Computed values

Crystal  Symmetry  Case  Method  Average volume per atom [Å³/atom]  measured
tetragonal palladium(II) sulfide  -  -  PET-OMAD-S (machine-learned potential)  16.9  volume = 17.08 Å³/atom (diffraction)
rock-salt lanthanum monosulfide  Fm-3m, #225  -  SCAN  25.4  volume = 24.24 Å³/atom (diffraction)
VPtNi  Imm2, #44  biaxial ε_∥ = -3.6%, (010) plane  CHGNet 0.3.0 (machine-learned potential)  13.0  -
Ge7Si  C2/m, #12  biaxial ε_∥ = -0.5%, (001) plane  DFT-LDA  21.3  -